HSE run on tetragonal protactinium chloride PaCl4(001) surface [No. 141], 9.4 Å film finished: total magnetic moment per atom = 0.20 μB per atom
HSE run on trigonal cesium cadmium thallium chloride CsCdTlCl6(11-20) surface [No. 149], 13.6 Å film finished: conduction band minimum below the vacuum level = 4.77 eV
r2SCAN+SOC run on MoPtNi2 [Pnma], Au substituting for Pt, 1 in 8 (remark: doubtful: it includes the strain energy of another functional's geometry) finished: substitution energy = 1.09 eV
r²SCAN run on CuAl2-type Ta2Ni [No. 140] finished: cell parameter a = 6.190 Å, cell parameter along the c axis = 4.841 Å; vs experimental value: a = 6.197, c = 4.86 Å (diffraction)
SevenNet-0 (machine-learned potential) run on trigonal platinum arsenide PtAs [No. 164], neutral Va_{As}, 36-atom cell, As-rich finished: defect formation enthalpy ΔH_f = 1.30 eV
r²SCAN run on monoclinic ordered In0.8Al0.2P0.4As0.6 [No. 8] finished: cell parameter a = 7.268 Å, unit-cell edge length b = 4.197 Å, cell parameter along the c axis = 17.35 Å
MACE-MPA-0 (machine-learned potential) run on Al6PAs4Sb [Pm], Ge substituting for Sb, 1 in 4 finished: substitution energy = 0.59 eV
GGA-PBEsol run on trigonal Na-Bi compound Na3Bi [No. 165], Si_{Bi}, 1 in 6 finished: substitution energy = 2.38 eV
EAM (force field) run on tetragonal Ti-Fe-Pd compound Ti3Fe2Pd [No. 123] (remark: without LO-TO splitting) finished: highest-frequency Γ mode without LO–TO splitting = 264 cm⁻¹
MACE-MPA-0 (machine-learned potential) run on tetragonal Pt-Pd-Sn compound PtPd9Sn2 [No. 123], Pb_{Sn}, 1 in 8 finished: substitution energy = 0.94 eV
LDA run on tetragonal Au-In compound Au2In(101) surface [No. 140], 9.1 Å film finished: N(E) within ~0.2 eV of E_F = 0.341 states/eV per atom
r2SCAN+D3(BJ)-ATM run on rhombohedral bismuth gallium oxide BiGaO3 [No. 148] finished: formation energy from the elements = -1.66 eV atom⁻¹